Compound  Space group  Case  Theory  Remark  Volume [Å3/atom]  measured
rhombohedral ordered Na$_{0.25}$Li$_{0.75}$AuBr$_{2}$  R-3m  -  r2SCAN  -  27.7  -
tetragonal Ni$_{3}$Mg$_{2}$Ba  P4/mmm  -  r2SCAN  -  17.5  -
rhombohedral Mg$_{7}$S$_{5}$Se$_{2}$  R-3m  (0001)-plane biaxial strain: -1.6%  PBEsol  -  17.7  -
monoclinic stannous oxalate  C2/c  -  rev-vdW-DF2  -  13.5  -
rhombohedral alane  R-3c  -  MACE-MPA-0 (machine-learned potential)  -  8.9  AlH3 (Pnnm): volume 9.52 Å³/atom (293 K, diffraction)
rhombohedral Co$_{4}$MnTe$_{6}$  R-3  (0001)-plane biaxial strain: -1%  PET-OMat-S (machine-learned potential)  not the ground state  19.5  -
tetragonal AlAg$_{2}$  I4/mmm  -  SOGGA11  -  17.3  -
Ba2SrTi3O9  Amm2  -1.5% biaxial strain in the (010) plane  PBEsol  -  12.2  -
tetragonal Li$_{2}$GeCl$_{4}$  I4/mmm  -  rev-vdW-DF2  -  25.1  -
fluorite-type nickel disilicide  -  -  rSCAN  -  13.1  volume 13.17 Å³/atom (diffraction)
TiVPtS6  Cm  -1% biaxial strain in the (010) plane  r2SCAN+D3(BJ)  -  18.3  -
cubic GaYO$_{3}$  Pm-3m  -  PBEsol  -  10.9  -